zinc-blende Si0.5Ge0.5 in #216, [110]–[001] shear strain: +5.4% | TPSS | energy relative to the unstrained structure 13.68 meV atom⁻¹ | τ 3.712 GPa
Ni4AgCuSn2 in R-3m, +0.75% biaxial strain in the (10-10) plane | MACE-MPA-0 (machine-learned potential) | energy relative to the unstrained structure 0.622 meV atom⁻¹ | average in-plane stress (tensile positive) 0.965 GPa
rhombohedral GeBi2Sb2I2 in #166, -0.8% equibiaxial strain in (0001) | rev-vdW-DF2 | average electron effective mass 0.09 m_0
orthorhombic Ta3Mo5Si8 in #25 | DFT (PBE) | formation energy -0.26 eV/atom
4H-SiC in #186, -1% equibiaxial strain in (11-20) | EDIP (force field) | atomic volume 10.2 Å3/atom [experiment: unstrained SiC (51-layer polytype, R3m): volume 10.34 Å³/atom (diffraction)]
alpha-Ta2C, +1.2% equibiaxial strain in (0001) | DFT-LDA | theoretical VBM–CBM gap 0.00 eV [experiment: unstrained Ta2C (P-3m1): band gap 0 eV (a metal, no gap)]
trigonal ordered HgSe0.5Te0.5 in #156, with the lattice vectors of Cd2SeTe | Stillinger-Weber (force field) (remark: without LO-TO splitting) | ω_max(Γ) 207 cm^-1
antifluorite Li2Te | GW (G0W0 from PBE) | theoretical VBM–CBM gap 3.78 eV
trigonal ordered Mg0.5Zn0.5O in #156 | DFT-LDA | GH 40.25 GPa | Young's modulus (Voigt–Reuss–Hill average) 110.3 GPa | total energy with respect to the Pmc21 structure 1.58 meV atom⁻¹
monoclinic Ga3P2As in #9, -3% equibiaxial strain in (001) | DFT-LDA (remark: doubtful) | average electron effective mass 0.23 m_0
orthorhombic Ga2AlN3 in #36, -1.6% equibiaxial strain in (001) | HSE06@PBE | theoretical VBM–CBM gap 4.07 eV [experiment: Ga2AlN3 (alloy, P63mc): band gap 4.09 eV (film, photoluminescence peak)]
orthorhombic HFeO2 in #63, relaxed from Cmcm | DFT (PBEsol) | total magnetic moment per atom 0.93 Bohr magnetons per atom
rhombohedral ordered PbSe0.25Te0.75 in #166, uniaxially strained by -3% along [11-20] | hybrid DFT (HSE06) | theoretical minimum direct band gap 1.085 eV
rhombohedral GaAl6P7 in #160 | MACE-MPA-0 (machine-learned potential) | atomic volume 20.7 Å3/atom
hexagonal NaGaS2 in #187 | PBE+D3(BJ) | N(E) within ~0.2 eV of EF 0.609 states/eV per atom
rhombohedral ordered Cd0.8Hg0.2Te in #160 | DFT (PBEsol) | cell length a 4.598 Å | unit-cell parameter c 56.20 Å | crystal density 6.236 g/cm³ | ⟨dNN⟩ 2.813 Å | minimum first-shell distance around Cd 2.811 Å | longest Cd–X distance (X = first-shell neighbor) 2.815 Å
orthorhombic NbW2Mo in #47, -0.5% equibiaxial strain in (001) | PET-OMat-S (machine-learned potential) | energy relative to the unstrained structure 1.029 meV atom⁻¹ | average in-plane stress (tensile positive) -2.010 GPa
B19′ NiTi, -4.5% biaxial strain in (010), no Poisson relaxation | DFT (r2SCAN) | N(E) within ~0.2 eV of EF 0.485 states/eV per atom | average band velocity magnitude at EF 2.374 10⁵ m/s | energy relative to the unstrained structure 66.89 meV atom⁻¹ | average in-plane stress (tensile positive) -19.76 GPa
trigonal MgZn2O3 in #156 | MACE-MPA-0 (machine-learned potential) | atomic volume 12.3 Å3/atom
cubic Nb6AlSb in #200 | optB88-vdW | N(E) within ~0.2 eV of EF 1.308 states/eV per atom
cubic AgCuPdSn in #216 | DFT (PBEsol) | N(E) within ~0.2 eV of EF 0.327 states/eV per atom | average band velocity magnitude at EF 10.20 10⁵ m/s
monoclinic ZrTaC2 in #10 | DFT (PBE) | N(E) within ~0.4 eV of EF 0.272 states/eV per atom
tetragonal ordered Zr0.5Ti0.5O2 in #119, uniaxially strained by +1.5% along [001] | HSEsol | theoretical VBM–CBM gap 3.62 eV [experiment: unstrained Zr0.5Ti0.5O2 (alloy, Pbcn): band gap 3.65 eV (diffuse reflectance at room temperature)]
orthorhombic MgGeN2 in #33, -0.75% equibiaxial strain in (001) | DFT (PBE) | static k value 9.2